Computed values

tetragonal BaCaLuAsO6 [P4/nmm, #129] | hybrid DFT (HSE06) | computed band gap 4.87 eV
rhombohedral ZrRuN2 [R-3m, #166] | MACE-MPA-0 (machine-learned potential) | volume 10.9 Å³ per atom
monoclinic HfZrNi2Si4 [Pm, #6] | DFT-PBE (remark: doubtful: it includes the strain energy of another functional's geometry) | formation energy -0.59 eV per atom
orthorhombic NbZr2CN2 [Immm, #71] | DFT-PBEsol | volume 11.7 Å³ per atom
W3Cu2Al4 [C222] | MACE-MPA-0 (machine-learned potential) (remark: without LO-TO splitting) | highest zone-center phonon frequency 353 cm⁻¹
cubic yttrium chloride (YCl3) [Pm-3m, #221] | DFT-PBEsol | volume 35.5 Å³ per atom [experimental value: YCl3 (C2/m): volume = 31.05 Å³/atom (diffraction)]
SnSSe, 2D sheet | PBE+SOC | electron affinity 5.07 eV
rhombohedral Nb8C5 [R-3m, #166] | SevenNet-l3i5 (machine-learned potential) | elastic constant C44 79.74 GPa
CuGe [P6/mmm] | DFT-PBE | density 6.914 g/cm³ | mean distance to the nearest neighbour 2.584 Å | lattice constant a 5.189 Å | lattice constant c 4.207 Å | mean distance from the Cu site to its 10 nearest neighbours 2.590 Å
In5GaTe4Se2, 2D sheet | DFT-PBE | electron affinity 3.86 eV
rock-salt lanthanum nitride [Fm-3m, #225], +4.5% [110]/[001] shear strain | LAK | energy relative to the unstrained cell 9.356 meV/atom | shear stress 3.481 GPa
1T-HfSe2 [P-3m1] | B3LYP | computed smallest direct gap 2.747 eV [experimental value: smallest direct gap = 2.02 eV (1T, reflectivity)]
VTaO4 [I41md], +2% biaxial strain in the (001) plane | DFT-PBEsol | strain normal to the (001) plane -1.546 %
tetragonal WRu6 [I4/mmm, #139] | PET-OMat-S (machine-learned potential) (remark: without LO-TO splitting) | highest zone-center phonon frequency 213 cm⁻¹
tetragonal LaIrGe3 [I4mm, #107] | DFT (r2SCAN) | density of states within about 0.2 eV of the Fermi level 0.287 states/eV per atom
Zr2CN [P4/mmm] | DFT (r2SCAN) | lattice constant a 3.287 Å | lattice constant c 13.98 Å | density 6.873 g/cm³ | mean distance to the nearest neighbour 2.294 Å | shortest distance from N to its first shell of neighbours 2.289 Å | longest distance from N to its first shell of neighbours 2.377 Å
rhombohedral Mg2TiGeO6 [R3, #146], +1% (0001) biaxial strain | DFT-PBE (remark: doubtful) | hole mass (harmonic mean over directions) 1.843 m_e
monoclinic Ti6CN5 [P2/m, #10], +3.38% [010]/[100] shear strain | DFT-PBEsol | density of states within about 0.4 eV of the Fermi level 0.376 states/eV per atom | energy relative to the unstrained cell 6.950 meV/atom | shear stress 6.956 GPa
rhombohedral Ir4Cd [R-3m, #166], +0.75% (0001) biaxial strain | DFT (r2SCAN) | volume 15.3 Å³ per atom
wurtzite SiGe [P63mc, #186] | DFT-PBEsol | shear modulus (Hill average) 51.29 GPa | Young's modulus (Hill average) 126.9 GPa | energy relative to the P3m1 structure 15.92 meV/atom | Poisson's ratio (Hill average) 0.237 | Vickers hardness (empirical estimate) 7.745 GPa
orthorhombic In3AlP2As2 [Pmm2, #25] | PET-OMAD-S (machine-learned potential) (remark: without LO-TO splitting) | highest zone-center phonon frequency 377 cm⁻¹
Sr2OCl2 [Cmmm] | DFT-PBE | mean electron effective mass 0.60 electron masses
monoclinic Hf6TaNbC8 [C2/m, #12] | SevenNet-0 (machine-learned potential) | volume 12.2 Å³ per atom
trigonal InAlSb2 [P3m1, #156], +2% axial strain in the [11-20] direction | DFT (r2SCAN) | mean electron effective mass 0.12 electron masses
Au2Cl3 [R-3c] | DFT (LDA) | density 7.764 g/cm³ | mean distance to the nearest neighbour 2.568 Å | lattice constant a 6.614 Å | lattice constant c 16.94 Å | mean distance from the Au site to its 6 nearest neighbours 2.619 Å
trigonal HgZn2O3 [P3m1, #156] | MACE-MPA-0 (machine-learned potential) | shear modulus (Hill average) 25.68 GPa | Young's modulus (Hill average) 71.20 GPa | elastic constant C11 145.1 GPa | elastic constant C12 76.26 GPa | elastic constant C13 76.39 GPa | elastic constant C33 203.4 GPa
hexagonal LaBr3 [P63/m], +2.4% biaxial strain in the (0001) plane | DFT-PBEsol (remark: without LO-TO splitting) | highest zone-center phonon frequency 152 cm⁻¹
orthorhombic ScHfMo2Ga2 [Amm2, #38], +3% axial strain in the [010] direction | DFT-PBEsol | volume 17.4 Å³ per atom
orthorhombic FeCoB2 [Pmn21, #31] | PET-OMat-S (machine-learned potential) | volume 7.9 Å³ per atom
Os [P63/mmc] | DFT-PBE (remark: without LO-TO splitting) | highest zone-center phonon frequency 213 cm⁻¹
rhombohedral KNbO3 [R3m], +1% biaxial strain in the (0001) plane | SCAN | volume 13.2 Å³ per atom [experimental value: unstrained KNbO3 (P4mm): volume = 12.98 Å³/atom (diffraction)]
orthorhombic CaMgAsI [Pmm2, #25] | DFT-PBEsol | density 3.091 g/cm³ | mean distance to the nearest neighbour 2.719 Å | lattice constant a 4.498 Å | lattice constant b 4.709 Å | lattice constant c 6.751 Å | mean distance from the Mg site to its 2 nearest neighbours 2.517 Å